Computed values

GGA-PBEsol run on Co1 Ni4 W3 [P4/mmm] finished: near-Fermi-level density of states (DOS, window half-width ≈ 0.2 eV) = 1.080 states/eV per atom, spin polarisation in the vicinity of the Fermi level = -40.15 %, largest on-site spin moment = 1.754 μB, M_orb for the most magnetic atomic species = 0.103 μB
GGA-PBEsol run on Cu4SiGeTe6 [Cm], -2.4% biaxial strain in the (100) plane finished: near-Fermi-level density of states (DOS, window half-width ≈ 0.4 eV) = 0.234 states/eV per atom, E_strain = 10.84 meV/atom, mean in-plane stress σ∥ (positive = tensile) = -2.831 GPa
HSE run on Ba1 La1 Mn2 S5 [P4/mmm], at 8 GPa finished: computed band gap = 0.0 eV
GGA-PBEsol run on Mn1 O6 Y2 Zn1 [C2/m], collinear AFM, moments changing sign from one (001) plane to the next finished: total magnetic moment per atom = 0.0 μB per atom
SevenNet-0 (machine-learned potential) run on C2 Si1 Zr1 [R3m] finished: formation enthalpy = -0.1 eV/atom
DFT-LDA run on Cu5 Sn1 [R32] finished: computed band gap = 0.0 eV [experiment: Cu5 Sn1 (phase not stated): band gap = 0 eV (metallic, no gap)]
MVS run on Bi1 Fe1 Sb1 Sc3 Ti3 [P-6] finished: total magnetic moment per atom = 0.3 μB per atom
GGA-PBEsol run on Bi3 Ca7 O2 [I4/mmm], +1.6% biaxial strain parallel to (001) finished: V/N = 25 Å3/atom
HSE run on Cd1 Pb4 S3 Se2 [I4/mmm], under uniaxial strain of +1.2% in the [001] direction finished: computed lowest direct band-gap energy E_dir = 1.082 eV, E_strain = 0.859 meV/atom, uniaxial stress (tension positive) = 0.787 GPa
r2SCAN+D3(BJ)-ATM run on C16H10O4S10 [P-1], at 2 GPa (remark: doubtful: the cell isn't fully relaxed) finished: V/N = 12 Å3/atom [experiment: C16H10O4S10 (P-1) at ambient pressure: volume = 13.41 Å³/atom (110 K, diffraction)]
mBEEF run on N2 Si1 [Pa-3], under uniaxial strain of -1.2% in the [001] direction finished: electron effective mass = 0.64 m_e
GGA-PBEsol run on Bi1 Fe2 Pd9 [I4/mmm], I4/mmm configuration, 67% heteroatomic pairs (remark: not the ground state) finished: total magnetic moment per atom = 0.7 μB per atom
DD-PBE0 run on Ag1 Hf1 S4 Sc1 [Imma] finished: computed lowest direct band-gap energy E_dir = 1.341 eV
HSE run on LaCuO3 [Pm-3m], at 8 GPa finished: near-Fermi-level density of states (DOS, window half-width ≈ 0.2 eV) = 0.169 states/eV per atom
r²SCAN run on Si1 V1 [P213] finished: calculated density = 5.020 g/cm^3, mean NN distance = 2.377 Å, lattice parameter a = 4.711 Å, mean distance between the vanadium site and the 13 closest atoms = 2.696 Å
GGA-PBEsol run on Al2 Co1 Cr1 Pt2 Ti2 [Pmmm] finished: calculated density = 9.939 g/cm^3, mean NN distance = 2.570 Å